| crystal | space group | system | lab value | method | computed smallest direct gap [eV] |
|---|---|---|---|---|---|
| stishovite (silica) | P42/mnm | +1.5% shear deformation between [110] and [001] | unstrained SiO2 (P42/mnm): optical gap 8.75 eV (single crystal, 290 K, optical absorption threshold) | HSE06@PBE | 7.513 |
| ZnLaScO4 | I4mm | - | - | HSE06 | 3.325 |
| Ge3SiO8 | Cmmm | - | - | PBE0 | 4.996 |
| LaYAlGaO6 | R3 | +3% equibiaxial strain in (0001) | - | r2SCAN | 4.492 |
| GaP (gallium phosphide) | F-43m | at the lattice parameters of GaAs | unstrained GaP (F-43m): smallest direct gap 2.77 eV (298 K, spectroscopic ellipsometry) | PBEsol | 0.839 |
| NaO (sodium peroxide) | P-62m | -1.6% equibiaxial strain in (11-20) | - | LDA | 2.462 |
| Mg3HgS2Se2 | Cm | at the lattice parameters of Cd3HgS2Se2 | - | PBEsol | 1.030 |
| In2SeS | P-3m1 | - | - | PBE0@PBE | 1.912 |